{"compound": "Hg4AuTe5", "space_group": "Imm2", "system": "(110) surface", "method": "DFT-PBE", "γ_surf [J m⁻²]": 0.15}
{"compound": "Pb3Br2F4", "space_group": "P-3m1", "method": "r²SCAN+rVV10", "theoretical density [g/cm^3]": 6.93, "cohesion energy [eV per atom]": 3.77}
{"compound": "TlOCl", "space_group": "Pmmn", "system": "(001) surface", "method": "HSE06, with the vacuum from r²SCAN+rVV10", "ionisation potential at the HSE06 level [eV]": 8.41, "EA (HSE06, most stable surface) [eV]": 6.54}
{"compound": "Cs2CaH2F2", "space_group": "I4/mmm", "method": "r²SCAN+rVV10", "heat of formation [eV per atom]": -2.00}
{"compound": "BaGa4", "space_group": "I4/mmm", "system": "(1 0 0) surface", "method": "DFT-PBE", "γ_surf [J m⁻²]": 0.64}
{"compound": "hexagonal 4H-SiC with Al at a doping level of 10^19.5 cm⁻³ (growth conditions: 1800 °C, anion share 0.8)", "method": "VASP (PBEsol)", "log₁₀ of the valence-band hole concentration in cm⁻³": 18.75, "log10 of the compensating charge density in cm⁻³": 14.53, "dopant supersaturation [eV]": -0.656}
{"compound": "YCuSe2", "space_group": "P2_1/c", "method": "DFT-HSE06", "calculated minimum direct energy gap [eV]": 1.78}
{"compound": "H-phase Ti2AlN", "system": "(10-13) surface", "method": "DFT-r2SCAN", "γ_surf [J m⁻²]": 2.20}
{"compound": "NV⁻ in 3C-SiC with cap C and side Ge and back Sn at (−2, +2, +2)% strain", "method": "r²SCAN hyperfine tensor", "¹³C hyperfine dipole–dipole term b at the C1 position [MHz]": 20.9}
{"compound": "anatase TiO2", "space_group": "I41/amd", "method": "r²SCAN+rVV10", "heat of formation [eV per atom]": -3.37, "measured": "formation enthalpy = -939.7 kJ/mol (anatase, 298 K)"}
{"compound": "CaZrTe", "space_group": "I4/mmm", "system": "non-spin-polarized", "method": "r²SCAN+rVV10", "theoretical density [g/cm^3]": 5.51, "cohesion energy [eV per atom]": 4.47, "density of states at the Fermi level [per eV per atom]": 0.88}
{"compound": "Ac3In", "space_group": "Pm-3m", "method": "r²SCAN+rVV10", "mean atomic volume [Å3/atom]": 37.5}
{"compound": "W2B", "space_group": "I4/mcm", "system": "(0 0 1) surface", "method": "RPBE", "DFT-RPBE adsorption energy E_ads of N [eV]": -1.98, "DFT-RPBE adsorption energy E_ads of O [eV]": -1.74, "nitrogen adsorption energy minus oxygen adsorption energy calculated with the RPBE functional [eV]": -0.24}
{"compound": "TaON", "space_group": "P2_1", "method": "DFT-r2SCAN", "mean atomic volume [Å3/atom]": 10.9, "measured": "TaON (P21/c): volume = 10.66 Å³/atom (diffraction)"}
{"compound": "CAN-type SiO2 at 345 K and 1 bar", "system": "Xe alone", "method": "VASP (PBE-D3)", "heat of adsorption [kJ/mol]": 35.4, "guest diffusion barrier [RT]": 0.117, "log10 of the zero-pressure isotherm slope (Henry constant) in mmol/(g bar)": 1.46}
{"compound": "ZnTe, doped with 10^17.4 cm⁻³ As, grown at 420 °C with anion share 0.2", "method": "VASP (PBEsol with hybrid band edges)", "log₁₀ of the valence-band hole concentration in cm⁻³": 17.32, "acceptor binding energy [eV]": 0.0495, "dopant supersaturation [eV]": -0.102}
{"compound": "Ca4SiN4", "space_group": "P2_1/c", "method": "DFT-r2SCAN", "net magnetic moment μ [μB per atom]": 0.00}
{"compound": "GaP (dopant: Be, doping density: 10^17.7/cm³, growth: 1000 °C at anion share 0)", "method": "VASP (PBEsol with hybrid band edges)", "log₁₀ of the valence-band hole concentration in cm⁻³": 17.64, "log10 of the compensating charge density in cm⁻³": 13.79, "log10 concentration at the solubility limit (at./cm³)": 19.73, "dopant supersaturation [eV]": -0.774}
{"compound": "Th2SbN2", "space_group": "I4/mmm", "system": "(1 0 3) surface", "method": "DFT-r2SCAN", "vacuum work function [eV]": 2.88}
{"compound": "Tl3PS4", "space_group": "I-43m", "method": "rev-vdW-DF2", "net magnetic moment μ [μB per atom]": 0.00}
{"compound": "β-Ga2O3", "space_group": "C2/m", "system": "(100) surface", "method": "DFT-r2SCAN", "ionization potential [eV]": 7.31}
{"compound": "tetragonal PdBi2", "method": "r²SCAN+rVV10", "net magnetic moment μ [μB per atom]": 0.00}
{"compound": "Th3Si5Te", "space_group": "Ama2", "system": "(0 1 0) surface", "method": "r²SCAN+rVV10", "vacuum work function [eV]": 5.02}
{"compound": "matlockite-type BiOI", "method": "DFT-HSE06", "calculated minimum direct energy gap [eV]": 2.60, "measured": "smallest direct gap = 1.94 eV (298 K, optical absorption)"}